Simulation summary

Mg$_{3}$In$_{2}$Cl$_{8}$ in P6$_{3}$/mmc, hexagonal | r2SCAN+rVV10 | weighted surface energy of the Wulff shape: 0.16 J/m² | Wulff area fraction of the main facet family: 59 % | equilibrium morphology flatness: 3.03 | equilibrium crystal shape (ECS) elongation: 1 | formation energy of a 5 nm nanoparticle: -1.767 eV atom⁻¹
rock-salt lutetium mononitride | HSE | calculated E$_{g}$^dir: 1.54 eV | calculated fundamental gap including spin–orbit effects: 0.76 eV; vs experimental value: smallest direct gap 1.6 eV (optical interband edge), band gap 1.55 eV (rock-salt)
RbGaPo2 in I4/mcm | r²SCAN | magnetic moment: 0.00 Bohr magnetons per atom
Ag$_{20}$Ge$_{10}$OS$_{20}$ in P-1, triclinic, (120) slab | r²SCAN | specific surface energy: 0.43 J/m²
CaYAlTiO$_{6}$ in Pc, monoclinic | r²SCAN | magnetic moment: 0.00 Bohr magnetons per atom
double perovskite Ba$_{2}$ScNbO$_{6}$ in Fm-3m, cubic | r²SCAN | magnetic moment: 0.00 Bohr magnetons per atom
KCa$_{2}$Y$_{2}$ZrSb$_{2}$Te$_{2}$Cl in P4/nmm, tetragonal | LDA | formation energy from the elements: -1.45 eV atom⁻¹
Ta4NbC5 in P63/mmc | r²SCAN | formation energy from the elements: -0.68 eV atom⁻¹